First-principles data

DFT-PBEsol predicts that a (100)-oriented surface of NaRbSe [P4/nmm, #129] (t_film = 12.0 Å) has an E_surf of 0.36 J/m2.
DFT-PBEsol gives a (110)-oriented surface of Fe4Mn3 [C2/m, #12] (t_film = 3.8 Å) (remark: doubtful) a density of electronic states g(E) within roughly 0.2 eV on either side of the Fermi level of 1.289 states/eV per atom, a degree of spin polarisation around EF of 0.37 % and a max. atomic spin moment ms of 2.195 Bohr magnetons.
hybrid DFT (HSE06) gives W_Mo in Mo2O10TiV [P4, #75] (site fraction 1/4) (remark: doubtful) a calculated largest Eg near the Fermi energy of 2.760 eV.
PET-OMAD-S+D3(BJ) (machine-learned potential) gives BrIS2Zr [P-1, #2] a bulk modulus B0 of 25 GPa.
PBEsol+DMFT gives a (100)-oriented surface of AgMnZn [P4/nmm, #129] (t_film = 4.2 Å) (remark: doubtful: the cell's symmetry or starting geometry may have kept it from a lower structure) a long-time d-shell moment in the paramagnet (maximum over sites) of 1.681 Bohr magnetons, a largest instantaneous d-electron local moment of 2.515 Bohr magnetons and a QP mass enhancement of 2.726.
hybrid DFT (HSE06) predicts that neutral V_C (site 1 of 6) in C3GeSi3Sn [P1, #1] (supercell of 32 atoms) has a density of electronic states g(E) within roughly 0.4 eV on either side of the Fermi level of 0.118 states/eV per atom.
rVV10 predicts that a 2D slab of GeS [P63mc, #186] (2-layer-thick film) (remark: doubtful) has an E_vac − E_VBM of 6.36 eV. In the lab, GeS (orthorhombic (GeS-type, Pnma)) shows an ionisation energy of 5.7 eV (photoemission).
MACE-MPA-0 (machine-learned potential) gives a (100)-oriented surface of Pd5Pt [C2/m, #12] (t_film = 6.7 Å) an E_surf of 1.39 J/m2.
DFT (r2SCAN) predicts that a neutral Au vacancy in KAuSe2 [P4/mbm] (32-atom cell) (remark: doubtful) has a net spin magnetic moment per cell of 0.326 Bohr magnetons and a max. atomic spin moment ms of 0.030 Bohr magnetons.
MS0 predicts that neutral Sn_Hf (13-fold site) in Hf6RhSn2 [P-62m, #189] (pure-element reservoirs, 27-atom supercell) (remark: doubtful: it includes the strain energy of another functional's geometry) has a ΔEf of 0.98 eV.
PET-OMAD-S (machine-learned potential) predicts that MgPt2Sc2 [P4/mbm, #127] has an isotropic shear modulus μ (Hill approximation) of 34.95 GPa, an isotropic Young's modulus in the Voigt–Reuss–Hill (VRH) scheme of 94.70 GPa, a c11 of 147.4 GPa, a c12 of 89.99 GPa, a c13 of 93.98 GPa and a c33 of 129.2 GPa.
TM predicts that W5Ag3 [Immm] has a density of electronic states g(E) within roughly 0.2 eV on either side of the Fermi level of 0.663 states/eV per atom.
MS2 gives alpha-SeSn an electron effective mass m* of 0.20 mₑ.
hybrid DFT (HSE06) predicts that OPdSc3 [Cmcm, #63] (remark: doubtful: it includes the strain energy of another functional's geometry) has an enthalpy of formation of -1.67 eV/atom.
hybrid DFT (HSE06) gives the (001) surface of YNiAl3 [Pnma] (10.6 Å film) (remark: doubtful: it includes the strain energy of another functional's geometry) an E_surf of 1.78 J/m2.
hybrid DFT (HSE06) gives a (110)-oriented surface of Ag4HfZn5 [P4/mmm, #123] (t_film = 4.3 Å) (remark: doubtful) a density of electronic states g(E) within roughly 0.2 eV on either side of the Fermi level of 0.350 states/eV per atom.
DFT-PBEsol gives Ag_In in AuIn6Sr2 [P-3m1, #164] (site fraction 1/36) a density of electronic states g(E) within roughly 0.4 eV on either side of the Fermi level of 0.506 states/eV per atom.
DFT-PBEsol gives a (110) film of LiCl (about 12 Å thick) an a of 3.927 Å, a unit-cell parameter b of 9.252 Å, an avg. NN distance rNN of 2.270 Å and a thickness t measured between outermost atomic centres of 10.37 Å.
BEEF-vdW gives Sc3AsTe3 [P21/m] a density of electronic states g(E) within roughly 0.4 eV on either side of the Fermi level of 0.213 states/eV per atom.
hybrid DFT (HSE06) predicts that a (11-20)-oriented surface of AsFrZn [P-6m2, #187] (t_film = 6.4 Å) has a calculated energy band gap of 1.47 eV.
DFT (r2SCAN) predicts that the (100) surface of SrMgGe [Pnma] (7.8 Å film) has an E_surf of 1.02 J/m2.
DFT-PBEsol gives a (100)-oriented surface of Ga2PtZr2 [P4/mbm, #127] (t_film = 13.0 Å) a density of electronic states g(E) within roughly 0.2 eV on either side of the Fermi level of 0.678 states/eV per atom.
hybrid DFT (HSE06) predicts that a slab model of the (100) surface of Fe2O3 (thickness ≈ 10 Å, Al substituted for the outermost Fe) (remark: doubtful) has a conduction band minimum below the vacuum level of 3.65 eV.
DFT (r2SCAN) gives a (010)-oriented surface of K2PbSSe [P21/m, #11] (t_film = 6.5 Å) an E_vac − E_VBM of 3.95 eV.
DFT (r2SCAN) gives neutral Se_Pb (next to 2 S and 4 Te) in Pb5SSe2Te2 [Immm, #71] (pure-element reservoirs, 30-atom supercell) (remark: doubtful: a reported test of magnetic order or of stability may not show what is said of it) a ΔEf of 1.79 eV.
MS0 gives Ag2SiTe3 [Cc, #9] a harmonic average of the effective mass of holes over crystal directions of 0.182 mₑ.
DFT-PBEsol predicts that Br2GeI2Rb2 [I4/mmm, #139] has a frequency of the lowest Γ-point optical mode (negative values denote imaginary frequencies) of 31.74 1/cm.
DFT-PBEsol gives a (010)-oriented surface of LaN2 [C2/c, #15] (t_film = 4.1 Å) an E_surf of 1.23 J/m2.
WC gives Ca3MgSrZn3 [Fmmm, #69] (remark: doubtful: it includes the strain energy of another functional's geometry) an enthalpy of formation of -0.09 eV/atom.
MACE-MPA-0 (machine-learned potential) gives a (100)-oriented surface of BCMo2 [Cmcm, #63] (t_film = 7.7 Å) an E_surf of 2.98 J/m2.
DFT-PBEsol gives GeMg2O6Si [Cm, #8] a bulk modulus B0 of 81 GPa.
DFT-PBEsol predicts that a (110)-oriented surface of Al3Ir [Pnma, #62] (t_film = 7.8 Å) has a density of electronic states g(E) within roughly 0.2 eV on either side of the Fermi level of 0.356 states/eV per atom.